First-principles data

rhombohedral In4GaP4Bi (space group R3m), biaxially strained by -3% in the (0001) plane
functional: GFN1-xTB (tight binding)
volume per atom: 27.1 Å³/atom

orthorhombic BaSrPb4O6 (space group Amm2)
functional: DSH
calculated band gap Eg: 2.62 eV

monoclinic Ag2VGaO4 (space group C2/m)
functional: vdW-DF2
net magnetization: 0.00 μ_B/atom

rhombohedral Bi2Te3 (space group R-3m)
functional: PET-OMAD-S (machine-learned potential)
volume per atom: 32.3 Å³/atom
experiment: volume 33.87 Å³/atom (diffraction)

trigonal Ba3MnBi2O9 (space group P-3m1)
functional: DFT-PBEsol
heat of formation: -2.00 eV/atom

orthorhombic CO2 (space group Cmce), P = 0.5 GPa
functional: DFT-HSE06
calculated band gap Eg: 8.48 eV

hexagonal VC (space group P63/mmc), starting from the NiAs-type structure
functional: MS1
near-Fermi-level density of states (DOS, window half-width ≈ 0.2 eV): 0.636 states/eV per atom
⟨vF⟩: 3.006 10⁵ m/s

monoclinic Sc4Sb2Se9 (space group Cm)
functional: r2SCAN+D3(BJ)
remark: doubtful
electron effective mass m*: 0.92 mₑ

trigonal MoReS4 (space group P-3m1)
functional: DFT (LDA)
near-Fermi-level density of states (DOS, window half-width ≈ 0.4 eV): 0.563 states/eV per atom

Mn2Ga5 (space group P4/mbm)
functional: DFT (LDA)
net magnetization: 0.54 μ_B/atom
experiment: saturation moment per atom 0.3871 μB (magnetisation measurement)

rhombohedral Mn12Si5 (space group R32)
functional: PET-OMat-S (machine-learned potential)
heat of formation: -0.30 eV/atom

hexagonal Hf4ZnGaN2 (space group P-6m2), +3% uniaxial strain parallel to [11-20]
functional: PET-OMAD-S (machine-learned potential)
strain energy per atom: 7.901 meV atom⁻¹
applied uniaxial stress (σ > 0 for tension): 5.489 GPa

IrRhNi2Al4 (space group R-3m)
functional: PET-OMat-S (machine-learned potential)
remark: without LO-TO splitting
highest-frequency Γ mode without LO–TO splitting: 330 cm⁻¹

monoclinic Sr2PbB3P3O15 (space group C2), +3% uniaxial strain parallel to [100]
functional: HSE06+BSE
Eb^exc of the direct-exciton ground state: 1.113 eV
excitation energy of the lowest-lying bright excitonic state: 5.748 eV
index of refraction at 589 nm (excitons included): 1.794

CdSe (space group P63/mmc), started as NiAs type
functional: DFT (LDA)
calculated band gap Eg: 0.00 eV
experiment: CdSe (phase not stated): band gap 1.8 eV (300 K, direct; wurtzite or zinc blende not distinguished)

rhombohedral CsTcF6 (space group R-3m)
functional: MACE-MPA-0 (machine-learned potential)
GH: 9.77 GPa
modulus of elasticity (Hill average): 24.26 GPa
elastic stiffness c11: 29.06 GPa
elastic stiffness c12: 11.81 GPa
elastic stiffness c13: 5.50 GPa
elastic stiffness c33: 36.99 GPa

trigonal Sn3S2Se2Te2 (space group P3m1), P3m1 atomic arrangement with 0% mixed pairs
functional: r2SCAN-L
remark: doubtful: it includes the strain energy of another functional's geometry
energy per atom referenced to the P3m1-ordered phase with 33% unlike pairs: -4.466 meV atom⁻¹

tetragonal Sr2Ni3ZnGa4 (space group P-4m2)
functional: DFT-PBEsol
theoretical density: 6.498 g/cm^3
average nearest-neighbor distance: 2.604 Å
lattice constant a: 4.237 Å
lattice parameter c: 9.904 Å
mean first-shell distance at the Ni site: 2.453 Å

tetragonal RuCu3Al5 (space group I-4m2), +1.2% uniaxial strain parallel to [100]
functional: DFT-r2SCAN
near-Fermi-level density of states (DOS, window half-width ≈ 0.2 eV): 0.449 states/eV per atom
strain energy per atom: 0.902 meV atom⁻¹
applied uniaxial stress (σ > 0 for tension): 1.653 GPa

rhombohedral Fe3CoSi4 (space group R3)
functional: MN15-L
near-Fermi-level density of states (DOS, window half-width ≈ 0.2 eV): 0.414 states/eV per atom
spin polarization ratio near the Fermi energy: -38.27 %
maximum local spin moment: 1.504 μB

tetragonal CuTi4Al5 (space group P4/mmm), strained +2.25% in shear between [001] and [110]
functional: r2SCAN+D3(BJ)-ATM
near-Fermi-level density of states (DOS, window half-width ≈ 0.2 eV): 0.649 states/eV per atom
strain energy per atom: 3.098 meV atom⁻¹
shear stress: 2.891 GPa

tetragonal NbAg3 (space group P4/nmm)
functional: DFT-PBEsol
near-Fermi-level density of states (DOS, window half-width ≈ 0.2 eV): 0.497 states/eV per atom

beta′-TiCu4, biaxially strained by +1.5% in the (001) plane
functional: DFT-r2SCAN
volume per atom: 12.4 Å³/atom

orthorhombic Ge2HfSiO8 (space group Pmmm), lattice fixed to that of Ge2TiSiO8
functional: DFT-PBEsol
θD from the mean sound velocity: 564.4 K

triclinic ZrPd3Te2Se6 (space group P1)
functional: PET-OMAD-S (machine-learned potential)
lowest Γ-point phonon frequency excluding acoustic modes (imaginary reported as negative): 27.00 cm⁻¹

tetragonal Fe3CoPt4 (space group P4/mmm)
functional: SevenNet-l3i5 (machine-learned potential)
volume per atom: 13.8 Å³/atom

tetragonal PbBiSe2F (space group P4/nmm)
functional: DFT-HSE06
calculated smallest direct gap: 1.183 eV
median ħω of optical transitions: 2.738 eV

Pb2SnZnTe4 (space group P4/mmm)
functional: DFT-r2SCAN
589 nm reflectivity: 63.35 %
RI at 589 nm: 4.619
Im(ñ) at 589 nm: 4.341
RI at 193 nm: 1.324
Im(ñ) at 193 nm: 1.470

Mg5Sc3 (space group Cmmm)
functional: DFT-PBEsol
near-Fermi-level density of states (DOS, window half-width ≈ 0.2 eV): 0.886 states/eV per atom
GH: 27.24 GPa
modulus of elasticity (Hill average): 68.75 GPa
Voigt-Reuss-Hill Poisson ratio ν_VRH: 0.262
longitudinal wave velocity of the polycrystalline aggregate: 5.973 km s⁻¹
transverse sound velocity vt of the polycrystalline aggregate: 3.393 km s⁻¹

rhombohedral Ge2S3H2 (space group R-3)
functional: HSE06+D3
lattice constant a: 9.846 Å
lattice parameter c: 21.77 Å
theoretical density: 2.655 g/cm^3
average nearest-neighbor distance: 1.819 Å
distance from hydrogen to the closest atom in its first coordination shell: 1.519 Å
first-shell H bond distance (max.): 1.526 Å

monoclinic AgNCO (space group P21/m), P = 4.5 GPa
functional: GLLB-SC
remark: doubtful
directionally averaged hole effective mass (harmonic mean): 1.347 mₑ

tetragonal AgCrRh2 (space group P4/mmm)
functional: DFT-PBEsol
remark: without LO-TO splitting
highest-frequency Γ mode without LO–TO splitting: 269 cm⁻¹